{"compound": "AgPtRu2", "space_group": "P3m1", "system": "P = 12 GPa", "method": "DFT-LDA", "cell volume per atom [Å3/atom]": 14}
{"compound": "C3Si", "space_group": "P-4m2", "system": "ε_biax = +1% in the (001) plane", "method": "DFT (PBEsol)", "remark": "without LO-TO splitting", "ω_max(Γ) [1/cm]": 1042}
{"compound": "GeSiSn", "space_group": "Imm2", "method": "r2SCAN meta-GGA", "cell volume per atom [Å3/atom]": 25}
{"compound": "HfSSe", "space_group": "C2/m", "method": "r2SCAN+D3(BJ)", "cell volume per atom [Å3/atom]": 24}
{"compound": "B3GaP4", "space_group": "P-43m", "method": "DFT (PBEsol)", "incompressibility [GPa]": 139}
{"compound": "Mg2SnSiO6", "space_group": "Cm", "method": "DFT (PBEsol)", "wavenumber of the lowest-lying optical phonon at the Brillouin zone centre (negative if imaginary) [1/cm]": 66.67, "average electronic part of the relative permittivity": 3.430, "mean long-wavelength refractive index": 1.852}
{"compound": "AgI", "space_group": "Fm-3m", "system": "+1.6% biaxial strain in the (001) plane", "measured": "unstrained AgI (P63mc): band gap 2.8 eV", "method": "GFN1-xTB (tight binding)", "calculated smallest valence-to-conduction band gap at the same k-point [eV]": 3.215}
{"compound": "BGaInSb3", "space_group": "Cm", "method": "MACE-MPA-0 (machine-learned potential)", "incompressibility [GPa]": 54}
{"compound": "Ge3Si11", "space_group": "Imm2", "system": "uniaxial strain ∥ [100]: -1.5%", "method": "DFT (PBEsol)", "cell volume per atom [Å3/atom]": 20}
{"compound": "Co2O4Si", "space_group": "Fd-3m", "system": "P = 8 GPa", "measured": "Co2O4Si (γ (spinel), Fd-3m) at ambient pressure: a = 8.138 Å (300 K, X-ray diffraction), density 5.173 g/cm³ (296 K, X-ray diffraction)", "method": "DFT (PBE)", "lattice parameter a [Å]": 8.058, "density ρ [g/cm³]": 5.331, "average nearest-neighbor distance [Å]": 1.769, "shortest Si–neighbor distance in the first coordination shell [Å]": 1.649, "longest center-to-vertex distance in the Si coordination polyhedron [Å]": 1.649, "ΔV/V [%]": -3.616}
{"compound": "Br6OsTl2", "space_group": "Fm-3m", "method": "DFT (PBEsol)", "wavenumber of the lowest-lying optical phonon at the Brillouin zone centre (negative if imaginary) [1/cm]": -28.07}
{"compound": "WMoS2Te2", "space_group": "P-6m2", "system": "+1% uniaxial strain along [0001], other dimensions held", "method": "PET-OMAD-S+D3(BJ) (machine-learned potential)", "wavenumber of the lowest-lying optical phonon at the Brillouin zone centre (negative if imaginary) [1/cm]": 33.77}
{"compound": "MgGeZn2O4", "space_group": "P-42m", "method": "DFT (PBE)", "cell volume per atom [Å3/atom]": 13}
{"compound": "HgPbTe2", "space_group": "P-4m2", "method": "DFT (PBEsol)", "ΔHf [eV per atom]": -0.1}
{"compound": "ordered K0.6Na0.4Cl", "space_group": "Immm", "system": "uniaxial strain ∥ [010]: +1%", "method": "PET-MAD-S 1.6 (machine-learned potential)", "elastic strain energy [meV per atom]": 0.393, "uniaxial tensile stress (negative in compression) [GPa]": 0.444}
{"compound": "ZrTaCSi", "space_group": "R3m", "method": "DFT (PBE)", "density ρ [g/cm³]": 8.575, "average nearest-neighbor distance [Å]": 2.356, "lattice parameter a [Å]": 3.226, "c-axis length [Å]": 20.13, "mean Zr-site bond distance (CN = 3) [Å]": 2.293}
{"compound": "Al2O3", "space_group": "R-3", "system": "ε_biax = -4.5% in the (0001) plane", "method": "mBJ", "electron band mass [m_0]": 0.45}
{"compound": "stannite-type Cu2FeSe4Sn", "system": "ε_biax = +1% in the (001) plane", "method": "r2SCAN meta-GGA", "DOS near EF (about ±0.4 eV) [states/eV per atom]": 0.253, "largest atomic spin magnetic moment [μB]": 3.187}
{"compound": "bct Sn", "space_group": "I4/mmm", "measured": "volume 29.51 Å³/atom (diffraction)", "method": "DFT (PBE)", "cell volume per atom [Å3/atom]": 28}
{"compound": "HgI2NP", "space_group": "Amm2", "system": "P = 2 GPa", "method": "HSE06@PBE", "calculated smallest valence-to-conduction band gap at the same k-point [eV]": 1.820}
{"compound": "ordered Sr0.5Ca0.5ZrO3", "space_group": "P4/mmm", "method": "LDA+U", "remark": "doubtful", "direction-averaged hole mass mh (harmonic mean) [m_0]": 1.253}
{"compound": "Al2BaHfO6", "space_group": "P21/m", "method": "DFT (PBEsol)", "ΔHf [eV per atom]": -3.0}
{"compound": "MnNiInSn", "space_group": "F-43m", "method": "PW91", "remark": "doubtful: it includes the strain energy of another functional's geometry", "ΔHf [eV per atom]": 0.3}
{"compound": "In2PAs", "space_group": "P-4m2", "system": "-3% biaxial strain in the (001) plane", "method": "PET-OMAD-S (machine-learned potential)", "cell volume per atom [Å3/atom]": 26}
{"compound": "FeO6Pb2Ta", "space_group": "Pmm2", "system": "ε_biax = +1% in the (010) plane", "method": "DFT (PBE)", "remark": "not the ground state", "longest center-to-vertex distance in the Pb coordination polyhedron [Å]": 2.814, "strain perpendicular to the (010) plane [%]": -0.872}
{"compound": "AsCdISi", "space_group": "P3m1", "method": "rev-vdW-DF2", "density ρ [g/cm³]": 4.527, "average nearest-neighbor distance [Å]": 2.643, "lattice parameter a [Å]": 4.581, "c-axis length [Å]": 13.82, "mean I-site bond distance (CN = 3) [Å]": 2.914}
{"compound": "Al2CeO6Pb", "space_group": "R32", "method": "SevenNet-l3i5 (machine-learned potential)", "wavenumber of the lowest-lying optical phonon at the Brillouin zone centre (negative if imaginary) [1/cm]": -104.4}
{"compound": "Pb2CGe", "space_group": "P3m1", "method": "MACE-MPA-0 (machine-learned potential)", "elastic stiffness c44 [GPa]": 18.32, "Poisson's ratio (Hill)": 0.339, "vL (polycrystal) [km s⁻¹]": 2.975, "transverse acoustic velocity vT in polycrystalline form [km s⁻¹]": 1.469, "Debye temperature ΘD from the average sound velocity [K]": 168.0}
{"compound": "O8Ru3W", "space_group": "Pmmm", "method": "DFT-LDA", "cell volume per atom [Å3/atom]": 10}
{"compound": "NbO6Pb2Ti", "space_group": "P4/mmm", "system": "ε_biax = -2.25% in the (001) plane", "method": "DFT (PBE)", "lattice parameter a [Å]": 3.939, "c-axis length [Å]": 8.204, "density ρ [g/cm³]": 8.492, "average nearest-neighbor distance [Å]": 2.137, "shortest Ti–neighbor distance in the first coordination shell [Å]": 1.970, "longest center-to-vertex distance in the Ti coordination polyhedron [Å]": 2.040}
{"compound": "defect chalcopyrite ZnGa2S4", "space_group": "I-4", "system": "+2% biaxial strain in the (001) plane", "method": "PET-OMAD-S+D3(BJ) (machine-learned potential)", "elastic strain energy [meV per atom]": 3.266, "half-trace of the in-plane stress tensor (compression negative) [GPa]": 1.282}
{"compound": "FePt3", "space_group": "Pm-3m", "system": "cell parameters taken from Co3Fe", "measured": "unstrained FePt3 (Cu3Au type, Pm-3m): ordered moment 3.3 μB (for Fe, atomically ordered, neutron diffraction)", "method": "WC", "DOS near EF (about ±0.2 eV) [states/eV per atom]": 1.101, "mean Fermi velocity ⟨vF⟩ [10⁵ m/s]": 3.874, "DOS spin polarization near EF [%]": -15.34, "largest atomic spin magnetic moment [μB]": 2.201}